Simulation summary

At the rSCAN level, CoFe intermetallic (Cmmm) (+2.25% uniaxial strain along [001]) shows a magnetic moment per atom of 2.30 μB/atom. When unstrained CoFe (CuZn type, Pm-3m) is measured, the saturation moment per atom is 2.35 μB (0 K, ordered state).

According to LDA, Co (Fd-3m) has a magnetic moment per atom of 1.50 μB/atom. Experimentally, Co (P63/mmc) has a saturation moment per atom of 1.72 μB (bulk).

At the PBEsol level, TmAu2In (Fm-3m) (on the lattice of TmCu2In) shows a magnetic moment per atom of 0.35 μB/atom.

According to PBEsol, Ba2FeNbO6 (P4/mmm) (remark: not the ground state) has a magnetic moment per atom of 0.39 μB/atom.

At the WC level, gamma′-AlNi3 (Pm-3m) shows a magnetic moment per atom of 0.14 μB/atom. Experiment gives it a saturation moment per atom of 0.0563 μB (magnetization measurement).

According to vdW-DF-C09, Pb2MnCuO4 (lead manganese copper oxide) (P4/mmm) has a magnetic moment per atom of 0.00 μB/atom.

According to PBEsol, Bi2RuAlO6 (bismuth ruthenium aluminum oxide) (R3) (on the lattice of Bi2RuFeO6) has a magnetic moment per atom of 0.10 μB/atom.

According to r2SCAN+rVV10, VRuSi (vanadium ruthenium silicide) (P31m) (on the lattice of WRuSi) has a magnetic moment per atom of 0.26 μB/atom.

According to PBEsol, VTaO4 (vanadium tantalum oxide) (Cmmm) has a magnetic moment per atom of 0.32 μB/atom.

According to PBE+U, KZnVF6 (potassium zinc vanadium fluoride) (Imma) has a magnetic moment per atom of 0.22 μB/atom.

According to PBE+U, MgCo3Ge2O8 (P-3m1) has a magnetic moment per atom of 0.00 μB/atom.

At the PBE+D3(BJ) level, VSnSe4 (vanadium tin selenide) (P-3m1) shows a magnetic moment per atom of 0.18 μB/atom.

At the PBE level, RbScCuN2 (rubidium scandium copper nitride) (P-4m2) (+1.8% shear strain between [100] and [001]) shows a magnetic moment per atom of 0.13 μB/atom.

According to LDA, ScMnCo intermetallic (Imma) (remark: not the ground state) has a magnetic moment per atom of 0.29 μB/atom.

At the SCAN level, Sr2RuSnO6 (strontium ruthenium tin oxide) (I4/m) shows a magnetic moment per atom of 0.00 μB/atom.

At the LDA level, Ti4CoNiCu2 (P4mm) (+3.6% biaxial strain in the (110) plane) shows a magnetic moment per atom of 0.11 μB/atom.

According to PBE, BaV4P4 (barium vanadium phosphide) (Cmce) has a magnetic moment per atom of 0.00 μB/atom.

At the r2SCAN level, Pb2Ni4O9F2 (C2/m) shows a magnetic moment per atom of 0.34 μB/atom.

According to mBJ, grattarolaite (Fe3PO7) (+1.2% biaxial strain in the (0001) plane) (remark: not the ground state) has a magnetic moment per atom of 1.36 μB/atom.

According to PBE, AgCo (R-3m) (on the lattice of RhCo) has a magnetic moment per atom of 0.80 μB/atom.

According to PBEsol, Mn3Co6Ga2Si (manganese cobalt gallium silicide) (I4/mmm) (+0.5% biaxial strain in the (001) plane) has a magnetic moment per atom of 1.09 μB/atom.

At the HSE03 level, rhombohedral FeLaO3 (spins alternating (0001) planes) shows a magnetic moment per atom of 0.00 μB/atom. In experiments on FeLaO3 (orthorhombic perovskite, Pnma), the saturation moment per atom is 0.0088 μB (single crystal, in a saturating field, weak ferromagnetic moment of canted antiferromagnet).

At the PBEsol level, Sr2FeTaO6 (P4/mmm) (+1% uniaxial strain along [100]) shows a magnetic moment per atom of 0.36 μB/atom.

At the LDA level, ThNi2 intermetallic (Fd-3m) (on the lattice of ThIr2) shows a magnetic moment per atom of 0.00 μB/atom.

At the PBEsol level, RuFe2Pd intermetallic (P4/mmm) (-0.75% biaxial strain in the (100) plane) (remark: not the ground state) shows a magnetic moment per atom of 1.68 μB/atom.

According to PBE, Ni (Fm-3m) (+1.5% biaxial strain in the (001) plane) has a magnetic moment per atom of 0.65 μB/atom. In the lab, unstrained Ni (Fm-3m) shows a saturation moment per atom of 0.6 μB (bulk).

At the rSCAN level, MnFe3 intermetallic (P4/mmm) (-1% biaxial strain in the (110) plane) shows a magnetic moment per atom of 2.66 μB/atom.

According to PBE, Co3SiP2 (Cmc21) has a magnetic moment per atom of 0.00 μB/atom.

According to PBE+U, Li3Fe2Si2O8 (Pc) has a magnetic moment per atom of 0.07 μB/atom.

According to r2SCAN, Ni7Pd intermetallic (Fm-3m) has a magnetic moment per atom of 0.70 μB/atom.

At the AM05 level, LaMnSi2 (Cmcm) (-1% biaxial strain in the (100) plane) shows a magnetic moment per atom of 0.44 μB/atom. When LaMnSi2 (Cmcm) is measured, the net moment is 0.45 μB/atom (extrapolated to infinite field, at 4.2 K, by magnetic measurements, on a polycrystal).

At the PBE+D2 level, SnFeGe (Ima2) (spins ferromagnetic) shows a magnetic moment per atom of 0.49 μB/atom.